Computed values

Calculations on MgPt₃S₈ (R-3m) with r²SCAN+D3(BJ) yield a volume of 19 A^3/atom. Calculations on CrP₄ (Immm) with PET-OMat-S (machine-learned potential) yield a volume of 18 A^3/atom. Calculations on ordered InP₀.₅As₀.₅ (P3m1) (biaxially strained by -1.2% in the (0001) plane) with OFR2 yield a volume of 26 A^3/atom. With AM05, we obtain for CaRh3GaGe (P-6m2) a volume of 17 A^3/atom. With rigid-ion Morse (force field), we obtain for MnZnSn2O6 (R3) a volume of 12 A^3/atom. Calculations on Ag₃PO₄ (I-42m) with SCAN+rVV10 yield a volume of 14 A^3/atom. Experiment gives Ag3PO4 (P-43n) a volume of 13.68 Å³/atom (diffraction). Calculations on NbS (Cmcm) with optB86b-vdW yield a volume of 15 A^3/atom. In experiments on NbS (P-6m2), the volume is 15.55 Å³/atom (diffraction). Calculations on ordered Cd₀.₅Hg₀.₂₅Zn₀.₂₅S₀.₇₅Se₀.₂₅ (Pm) with CAM-B3LYP+SOC yield a volume of 25 A^3/atom. With DFT-HSE06, we obtain for Sc₂Cu₃RhSi₄ (C222) a volume of 15 A^3/atom. Calculations on CdGa2SnAs4 (I-42m) with vdW-DF3-opt2 yield a volume of 26 A^3/atom. Calculations on rock-salt InN (uniaxial strain ∥ [111]: +0.5%) with r²SCAN+rVV10 yield a volume of 13 A^3/atom. Experiment gives unstrained InN (P63mc) a volume of 15.39 Å³/atom (diffraction). Calculations on Sn3Cu2In (P-6m2) with DFT (LDA) yield a volume of 21 A^3/atom. Calculations on VW3 (Immm) with DFT-r2SCAN yield a volume of 15 A^3/atom. With DFT-r2SCAN, we obtain for Ca₂Zn₃SSe₄ (R3m) a volume of 26 A^3/atom. With SevenNet-l3i5 (machine-learned potential), we obtain for AgSrCO₃F (P-6m2) a volume of 16 A^3/atom. With AM05, we obtain for Co5Al4Pb (P4/mmm) a volume of 12 A^3/atom.